DFT results

* Mn3ZnF8 in No. 10: DFT (PBE) density 3.966 g/cm³, mean distance to the nearest neighbour 2.113 Å, lattice constant a 4.916 Å, lattice constant b 3.305 Å, lattice constant c 9.849 Å, β of the conventional cell 90.25 °
* YThN2 in No. 123: DFT (r2SCAN) density 8.993 g/cm³, mean distance to the nearest neighbour 2.511 Å, mean distance from Th to its 6 nearest neighbours 2.526 Å, mean distance from Y to its 6 nearest neighbours 2.526 Å
* W5Au3 in No. 229: DFT (PBE) density 18.81 g/cm³, mean distance to the nearest neighbour 2.787 Å, lattice constant a 6.436 Å, mean distance from W to its 8 nearest neighbours 2.787 Å, mean distance from Au to its 8 nearest neighbours 2.787 Å
* Hf2Zr2TaNbN6 in No. 5: DFT (PBEsol) density 11.09 g/cm³, mean distance to the nearest neighbour 2.213 Å, lattice constant a 5.471 Å, lattice constant b 9.516 Å, lattice constant c 5.468 Å, β of the conventional cell 109.3 °
* In6AlGaN8 in No. 8: DFT (r2SCAN) density 6.504 g/cm³, mean distance to the nearest neighbour 2.022 Å, lattice constant a 11.15 Å, lattice constant b 6.890 Å, lattice constant c 8.152 Å, β of the conventional cell 133.0 °
* Li3Al2GaO6 in No. 12: DFT (PBEsol) density 4.265 g/cm³, mean distance to the nearest neighbour 1.866 Å, lattice constant a 8.529 Å, lattice constant b 4.080 Å, lattice constant c 5.543 Å, β of the conventional cell 103.9 °
* Si4GeC3 in No. 1: DFT (PBEsol) density 3.444 g/cm³, mean distance to the nearest neighbour 1.845 Å, lattice constant a 5.073 Å, lattice constant b 6.256 Å, lattice constant c 11.07 Å, mean distance from Ge to its 4 nearest neighbours 2.120 Å
* In4AsPSb2 in No. 6: DFT (PBEsol) density 5.486 g/cm³, mean distance to the nearest neighbour 2.645 Å, mean distance from As to its 4 nearest neighbours 2.681 Å, mean distance from P to its 4 nearest neighbours 2.607 Å
* GaBAl6N8 in No. 216: DFT (PBEsol) density 3.679 g/cm³, mean distance to the nearest neighbour 1.806 Å, lattice constant a 8.618 Å, mean distance from Ga to its 4 nearest neighbours 1.901 Å, mean distance from B to its 4 nearest neighbours 1.706 Å
* YSc2AlN4 in Pmm2: DFT (r2SCAN) density 4.667 g/cm³, mean distance to the nearest neighbour 2.207 Å, lattice constant a 3.186 Å, lattice constant b 4.575 Å, lattice constant c 6.391 Å, mean distance from Sc to its 6 nearest neighbours 2.271 Å
* La2B3C in No. 38: DFT (r2SCAN) density 4.728 g/cm³, mean distance to the nearest neighbour 1.879 Å, lattice constant a 5.638 Å, lattice constant b 5.747 Å, lattice constant c 6.986 Å, mean distance from C to its nearest neighbour 1.392 Å
* Sn3PbS4 in No. 221: DFT (PBE) density 5.619 g/cm³, mean distance to the nearest neighbour 2.945 Å, lattice constant a 5.890 Å, mean distance from Pb to its 6 nearest neighbours 2.945 Å, mean distance from Sn to its 6 nearest neighbours 2.945 Å
* Cu3Au-type Ni3Pt: DFT (PBE) density 12.62 g/cm³, mean distance to the nearest neighbour 2.584 Å, lattice constant a 3.655 Å, mean distance from Ni to its 12 nearest neighbours 2.584 Å, mean distance from Pt to its 12 nearest neighbours 2.584 Å; vs lab value: a = 3.65 Å (L1_2)
* B3P2N in No. 36: DFT (PBE) density 3.119 g/cm³, mean distance to the nearest neighbour 1.719 Å, lattice constant a 9.015 Å, lattice constant b 5.178 Å, lattice constant c 4.944 Å, mean distance from N to its 4 nearest neighbours 1.626 Å
* Hf6CoNi3Si6 in Cm: DFT (r2SCAN) density 10.18 g/cm³, mean distance to the nearest neighbour 2.439 Å, lattice constant a 9.867 Å, lattice constant b 3.812 Å, lattice constant c 12.79 Å, β of the conventional cell 90.21 °
* TiGe3O8 in No. 156: DFT (PBEsol) density 2.509 g/cm³, mean distance from Ti to its 4 nearest neighbours 1.787 Å
* YAlTaNbO8 in No. 3: DFT (PBE) density 6.092 g/cm³, mean distance to the nearest neighbour 1.941 Å, lattice constant a 4.825 Å, lattice constant b 5.730 Å, lattice constant c 5.106 Å, β of the conventional cell 91.10 °
* Ca2Cl3F in No. 224: DFT (PBEsol) density 2.589 g/cm³, mean distance to the nearest neighbour 2.776 Å, lattice constant a 6.412 Å, mean distance from F to its 4 nearest neighbours 2.776 Å, mean distance from Cl to its 4 nearest neighbours 2.776 Å
* WTi3Se5TeS2 in No. 156: rVV10 density 5.652 g/cm³, mean distance to the nearest neighbour 2.563 Å, lattice constant a 3.465 Å, lattice constant c 25.83 Å, mean distance from Te to its 3 nearest neighbours 2.834 Å, mean distance from S to its 3 nearest neighbours 2.448 Å
* GeSnSiN4 in No. 6: DFT (PBEsol) density 5.033 g/cm³, mean distance to the nearest neighbour 1.815 Å, lattice constant a 8.129 Å, lattice constant b 3.120 Å, lattice constant c 8.196 Å, β of the conventional cell 119.0 °
* Na6O2BrCl in No. 225: DFT (PBEsol) density 2.571 g/cm³, mean distance to the nearest neighbour 2.445 Å, lattice constant a 9.032 Å, mean distance from Cl to its 12 nearest neighbours 3.193 Å, mean distance from Br to its 12 nearest neighbours 3.193 Å
* K2NO8I in No. 119: DFT (PBE) density 2.625 g/cm³, lattice constant a 5.658 Å, lattice constant c 13.72 Å, mean distance from K to its 4 nearest neighbours 2.961 Å
* NaLiH2 in P4/mmm: DFT (r2SCAN) density 1.181 g/cm³, mean distance to the nearest neighbour 2.234 Å, mean distance from Na to its 6 nearest neighbours 2.239 Å, mean distance from Li to its 6 nearest neighbours 2.239 Å
* Cs2PtI6 in Fm-3m: DFT (PBEsol) density 5.650 g/cm³, mean distance to the nearest neighbour 2.968 Å, lattice constant a 11.29 Å, mean distance from Cs to its 12 nearest neighbours 3.992 Å; vs lab value: a = 11.37 Å (powder)
* SrMgSe2 in P4/mmm: DFT (PBEsol) density 4.357 g/cm³, mean distance to the nearest neighbour 2.952 Å, mean distance from Mg to its 6 nearest neighbours 2.952 Å, mean distance from Sr to its 6 nearest neighbours 2.952 Å
* MgCdSnGeO6 in No. 146: DFT (PBEsol) density 6.194 g/cm³, mean distance to the nearest neighbour 1.979 Å, lattice constant a 5.248 Å, lattice constant c 14.30 Å, mean distance from Sn to its 6 nearest neighbours 2.076 Å, mean distance from Ge to its 6 nearest neighbours 1.932 Å
* CsKPbO3 in P21/m: DFT (PBEsol) density 5.827 g/cm³, mean distance to the nearest neighbour 2.337 Å, lattice constant a 6.420 Å, lattice constant b 6.058 Å, lattice constant c 6.818 Å, β of the conventional cell 113.3 °
* ordered Sn0.0625Ge0.0625Si0.875 in No. 146: DFT (PBEsol) density 3.230 g/cm³, mean distance to the nearest neighbour 2.367 Å, lattice constant a 9.518 Å, lattice constant c 11.49 Å, mean distance from Ge to its 4 nearest neighbours 2.424 Å, mean distance from Sn to its 4 nearest neighbours 2.596 Å
* ordered Al0.75In0.25N in No. 221: DFT (PBE) density 5.314 g/cm³, mean distance to the nearest neighbour 2.142 Å, lattice constant a 4.285 Å, mean distance from Al to its 6 nearest neighbours 2.142 Å, mean distance from In to its 6 nearest neighbours 2.142 Å
* Mg2Zn2HF7 in No. 8: DFT (PBE) density 3.765 g/cm³, mean distance to the nearest neighbour 1.922 Å, lattice constant a 6.569 Å, lattice constant b 6.706 Å, lattice constant c 6.283 Å, β of the conventional cell 92.90 °
* ordered AuAl1.25Ga0.75 in No. 215: DFT (PBE) density 8.331 g/cm³, mean distance to the nearest neighbour 2.625 Å, lattice constant a 6.088 Å, mean distance from Ga to its 4 nearest neighbours 2.647 Å, mean distance from Al to its 4 nearest neighbours 2.630 Å
* BaSrZrTiO6 in No. 25: DFT (PBEsol) density 5.679 g/cm³, mean distance to the nearest neighbour 2.109 Å, lattice constant a 5.694 Å, lattice constant b 5.702 Å, lattice constant c 4.143 Å, mean distance from Ba to its 12 nearest neighbours 2.889 Å